First-principles data

Experiment gives LaFeO3 (Pnma) a volume of 12.11 Å³/atom (diffraction).
Q: What does SevenNet-0 (machine-learned potential) give for rhombohedral lanthanum ferrite?
A: The volume is 12.5 Å³/atom.